First-principles data

- Au2Bi (Fd-3m): DFT (PBE) density of states within about 0.2 eV of the Fermi level 0.237 states/eV per atom
- Al (Fm-3m), at 15 GPa: DFT (LDA) density of states within about 0.2 eV of the Fermi level 0.351 states/eV per atom, mean Fermi velocity 14.68 10⁵ m/s, Drude plasma energy (mean over directions) 12.46 eV, resistivity times mean free path, ρλ (mean over directions) 5.075 10⁻¹⁶ Ω m² [experiment: Al (Fm-3m) at ambient pressure: plasma energy = 14.9 eV, product of resistivity and mean free path = 7.6 10⁻¹⁶ Ω m² (single crystal, by Fuchs' model, residual resistivity against thickness)]
- L21 YPd₂Sn: WC density of states within about 0.2 eV of the Fermi level 0.509 states/eV per atom, mean Fermi velocity 5.084 10⁵ m/s
- Nb₂SC MAX phase (P6₃/mmc): DFT (PBEsol) density of states within about 0.2 eV of the Fermi level 0.410 states/eV per atom
- TiAlN2 (P-4m2): DFT (PBEsol) density of states within about 0.2 eV of the Fermi level 0.549 states/eV per atom, mean Fermi velocity 3.137 10⁵ m/s, shear modulus (Hill average) 83.36 GPa, Young's modulus (Hill average) 219.6 GPa, elastic constant C11 343.1 GPa, elastic constant C12 102.7 GPa [experiment: Ti0.5Al0.5N (alloy): Young's modulus = 450 GPa (film, approximate, sputtered coating, residual stress -1.5 GPa)]
- N2 Ti2 W1 Zr1 (Amm2): LAK density of states within about 0.2 eV of the Fermi level 0.509 states/eV per atom
- B2 YCu: DFT (PBE) density of states within about 0.2 eV of the Fermi level 0.601 states/eV per atom, mean Fermi velocity 5.688 10⁵ m/s, shear modulus (Hill average) 35.12 GPa, Young's modulus (Hill average) 90.21 GPa, elastic constant C11 114.0 GPa, elastic constant C12 47.67 GPa [experiment: C11 = 113.4 GPa (300 K, experiment quoted from Morris et al. 2004), C12 = 47.7 GPa]
- Ag1 Al3 (P-6m2): DFT (LDA) density of states within about 0.2 eV of the Fermi level 0.308 states/eV per atom, mean Fermi velocity 10.75 10⁵ m/s
- Al1 Rh1 (P3m1): DFT (PBEsol) density of states within about 0.2 eV of the Fermi level 0.704 states/eV per atom, Drude plasma energy (mean over directions) 5.942 eV, Drude plasma energy (in the basal plane) 6.793 eV, Drude plasma energy (along c) 3.692 eV, resistivity times mean free path, ρλ (mean over directions) 7.756 10⁻¹⁶ Ω m², resistivity times mean free path, ρλ (in the basal plane) 5.913 10⁻¹⁶ Ω m²
- beta-LiAl (Fd-3m), biaxial ε∥ = -2%, (001) plane: DFT (PBEsol) density of states within about 0.2 eV of the Fermi level 0.178 states/eV per atom, mean Fermi velocity 5.692 10⁵ m/s, Drude plasma energy (mean over directions) 3.176 eV, Drude plasma energy (in the basal plane) 3.038 eV, Drude plasma energy (along c) 3.434 eV, resistivity times mean free path, ρλ (mean over directions) 30.72 10⁻¹⁶ Ω m²
- B2 CoGa (Pm-3m): DFT (PBE) density of states within about 0.2 eV of the Fermi level 0.631 states/eV per atom, mean Fermi velocity 2.651 10⁵ m/s, shear modulus (Hill average) 66.17 GPa, Young's modulus (Hill average) 176.6 GPa, elastic constant C11 220.3 GPa, elastic constant C12 155.9 GPa
- C1 Hf1 W1 (P3m1): DFT (PBEsol) density of states within about 0.2 eV of the Fermi level 0.363 states/eV per atom, mean Fermi velocity 2.249 10⁵ m/s, shear modulus (Hill average) 114.7 GPa, Young's modulus (Hill average) 298.0 GPa, elastic constant C11 438.1 GPa, elastic constant C12 160.6 GPa